r2SCAN meta-GGA predicts that Pt3Se2 [R32] has a modulus of rigidity of 23 GPa and a Young's modulus of 65 GPa.
Measurements on WSe2 (P63/mmc) find a thermal conductivity of 40 W/(m K) (in the basal plane, 295 K, time-domain thermoreflectance). r²SCAN+rVV10 gives 2H-tungsten diselenide [P63/mmc, No. 194] (temperature: 300) a κL along the highest-κ direction at 300 K (r2SCAN, BTE) of 57.61 W/(m·K), a Tr(κL)/3 of the isotopically pure material at 300 K (BTE, r2SCAN functional) of 42.33 W/(m·K), a four-phonon (4ph) share of scattering among the phonons responsible for heat transport at 300 K from the Peierls–Boltzmann equation in r2SCAN of 2.2 %, a phonon mean free path at 50% cumulative lattice thermal conductivity at 300 K (BTE, r2SCAN) of 150.8 nm, an a-axis lattice thermal conductivity at 300 K (r2SCAN, phonon BTE) of 57.61 W/(m·K) and a r2SCAN lattice thermal conductivity κL in the b direction at 300 K from the phonon Boltzmann equation of 57.61 W/(m·K).
r2SCAN meta-GGA predicts that Hf2GeAs3 [P-4m2] has a V/N of 18.6 A^3/atom.
HSE06 hybrid DFT gives Ca3CdO4 [Cmmm, No. 65] a calculated Eg^dir of 4.48 eV, a calculated band gap in the presence of spin-orbit coupling of 4.19 eV, a crystal density of 4.54 g/cm³ and an energy relative to the most stable decomposition products of 2 meV atom⁻¹.
r2SCAN meta-GGA predicts that ScHf5N3 [C2/m] has a bulk modulus B0 of 190 GPa.
Meep, on r²SCAN with the gap of HSE06 predicts that Ca3Ga2O6 [I4/mmm, No. 139] has a wire-grid polarization extinction ratio (PER) at 193 nm of 6.6 dB and a WGP transmittance T at λ = 193 nm of 66 %.
r2SCAN meta-GGA gives BaSn3O4 [P-62c, No. 190] a crystal density of 5.93 g/cm³, an energy relative to the most stable decomposition products of 33 meV atom⁻¹ and an energy of cohesion of 4.75 eV atom⁻¹.
r²SCAN+U, with HSE06's ε∞ predicts that strontium nickel tungstate [I4/m, No. 87] has a frequency of the highest optical mode at the Γ point (LO–TO splitting included) of 853 1/cm.
r2SCAN meta-GGA gives ErNi6Si4 [P-6m2, No. 187] an E_form of -0.69 eV atom⁻¹.
the bands' velocities (r²SCAN, with PBEsol's spin-orbit correction) gives Ti2TaC [C2/m] a plasma frequency (r2SCAN, with any SOC correction) of 3.68 eV.
r2SCAN meta-GGA predicts that LiNi9O10 [P-1, No. 2] has a V/N of 8.9 A^3/atom.
In the lab, BiPO4 (P21/c) shows a formation enthalpy of -1173 kJ/mol (monoclinic). r²SCAN+rVV10 predicts that low-temperature monoclinic bismuth phosphate has an E_form of -2.15 eV atom⁻¹.
r²SCAN+rVV10 gives NaCl-type terbium bismuthide(100) a surface energy of 0.71 J m⁻².
r²SCAN+rVV10 gives BiRhO3 [Pnma] a crystal density of 9.92 g/cm³, an energy relative to the most stable decomposition products of 26 meV atom⁻¹ and an energy of cohesion of 4.52 eV atom⁻¹.
rev-vdW-DF2 gives NbMoTe4 [P-6m2, No. 187] an E_form of -0.33 eV atom⁻¹.
r2SCAN meta-GGA predicts that Ag3SbO4 [P41, No. 76] has a bulk modulus B0 of 93 GPa.
r2SCAN meta-GGA predicts that CaCo2P2(105) [I4/mmm, No. 139] has a surface energy of 1.17 J m⁻².
r²SCAN+rVV10 predicts that ordered CdSe0.2S0.8 [I-4, No. 82] has an E_form of -0.77 eV atom⁻¹.
HSE06 hybrid DFT predicts that calcium peroxide [I4/mmm, No. 139] has a calculated energy gap of 5.04 eV.
r2SCAN meta-GGA predicts that Sr3Pt2Sn2 [Pbcm, No. 57] has a crystal density of 7.66 g/cm³, an energy relative to the most stable decomposition products of -15 meV atom⁻¹, an energy of cohesion of 4.23 eV atom⁻¹ and a DOS at the Fermi level of 0.36 per eV per atom.
r²SCAN+rVV10 gives AgMgInSe3 [Cm] a κL along the highest-κ direction at 300 K (r2SCAN, BTE) of 1.50 W/(m·K).
r²SCAN+rVV10 predicts that Mg3Ag2 [I4/mmm, No. 139] has an E_form of -0.16 eV atom⁻¹.
AMSET (on r²SCAN's bands) gives rock-salt magnesium oxide a μe in the photodiode of 234.4 cm² V⁻¹ s⁻¹ and a mobility μp of holes in the photodiode material of 15.4 cm² V⁻¹ s⁻¹.
r²SCAN+rVV10 gives ordered Hg0.5Zn0.5Te0.75S0.25 [C2, No. 5] a crystal density of 6.85 g/cm³, an energy relative to the most stable decomposition products of 72 meV atom⁻¹ and an energy of cohesion of 2.32 eV atom⁻¹.
r2SCAN meta-GGA gives Th2Au3Al4Si2(130) [Cmmm, No. 65] a surface energy of 1.43 J m⁻².
derived from AMSET without the carriers' screening of phonons (r²SCAN's bands fitted to HSE06's, with spin-orbit coupling), and from the phonons' Boltzmann equation (r²SCAN) predicts that CaPb2O3 [Pnma] has a peak p-type ZT at 600 K with the lattice thermal conductivity scaled from 300 K of 0.080.
G₀W₀@r²SCAN, with spin-orbit coupling where it matters, at 300 K gives ordered Mg0.5Zn0.5S [Pna21, No. 33] (start: r²SCAN, carriers: holes) a valence-band density of states mass from G₀W₀ of 2.08 mₑ.
When HfSiO4 (I41/amd) is measured, the thermal conductivity is 13.3 W/(m K) (polycrystal, 97.6% dense, 303 K, laser flash and hot disk). HSE06 hybrid DFT gives hafnon (hafnium silicate) (temperature: 300) a HSE06 lattice thermal conductivity κ_lat in the c direction at 300 K from the phonon Boltzmann equation of 22.22 W/(m·K).
HSE06, with r²SCAN's spin-orbit correction and a shift set by hand predicts that Tl2Sn2S5 [C2/c, No. 15] (wavelength: 355, thickness: 2000, diameter: 80, bias: 5, gap: HSE06, bands: semilocal, electron mobility: 20, hole mobility: 1.5, permittivity: 10, shift: 1.25) (remark: with an input set by hand) has a calculated energy gap of the photodiode's absorbing layer of 3.36 eV.
r2SCAN meta-GGA predicts that Lu3Pt4 [R-3, No. 148] has a magnetic moment per atom of 0.00 μ_B/atom.
r²SCANh gives Na2Te2O7 [Imma] a calculated Eg^dir of 2.60 eV, a calculated band gap in the presence of spin-orbit coupling of 2.60 eV, a crystal density of 5.07 g/cm³ and an energy relative to the most stable decomposition products of -52 meV atom⁻¹.
Measurements on LiInTe2 (I-42d) find a band gap of 1.5 eV (tetragonal, direct). HSE06 hybrid DFT predicts that chalcopyrite lithium indium telluride has a calculated energy gap of 2.30 eV.